formula & space group & system & method & formation energy [eV per atom] & observed \\
\hline
Sn3Bi2Te2S4 & R-3m, rhombohedral & - & r2SCAN+rVV10 & -0.38 & - \\
Ti2Zn2O5 & Pm, monoclinic & - & r2SCAN+U & -2.54 & - \\
Ti2Co2NiCuIn2 & P-4m2 & - & r2SCAN & -0.28 & - \\
Mg3La2N4 & R-3m, rhombohedral & - & r2SCAN & -1.12 & - \\
Ge2MoS7 & P2, monoclinic & - & r2SCAN & -0.50 & - \\
CaCrSb & P-62m & - & r2SCAN+rVV10 & -0.66 & - \\
Ru2VO7 & P2/c & - & r2SCAN+rVV10 & -1.61 & - \\
FeO & P42/mmc, tetragonal & - & r2SCAN+U & -1.37 & FeO (Fm-3m): formation enthalpy = -272 kJ/mol (powder, tabulated thermochemical value) \\
IrScBiO6 & P2, monoclinic & - & r2SCAN+rVV10 & -1.78 & - \\
IrAlSr2S5 & P-1, triclinic & - & r2SCAN & -1.48 & - \\
HfGaScO5 & P2/m, monoclinic & - & r2SCAN & -3.26 & - \\
Cr4BaO6 & P4/mmm, tetragonal & - & r2SCAN & -2.25 & - \\
Mn2Y2O5 & Pnma, orthorhombic & - & HSE06 & -2.88 & - \\
Ti3GaN4 & I4/mmm, tetragonal & - & r2SCAN & -1.41 & - \\
RhZnLa2Se6 & P1, triclinic & spin-restricted & r2SCAN+rVV10 & -1.41 & - \\
Zr5O3 & Pmc21, orthorhombic & - & r2SCAN & -2.19 & - \\
Fe3Cr3Ge2C & Amm2, orthorhombic & - & r2SCAN & 0.13 & - \\
ZrY4Si & Pbcm, orthorhombic & - & r2SCAN & -0.32 & - \\
low-temperature orthorhombic CuLa2O4 & - & - & r2SCAN & -2.85 & - \\
GeN & P-1 & - & r2SCAN & -0.05 & - \\
Ir2Au3 & P4/nmm & - & r2SCAN & 0.03 & - \\
CoMgCuO3 & P21/m, monoclinic & - & r2SCAN+U & -1.69 & - \\
Zn2Ba3O5 & C2, monoclinic & - & r2SCAN & -2.36 & - \\
Be7C2N2 & R3m, rhombohedral & - & r2SCAN & -0.63 & - \\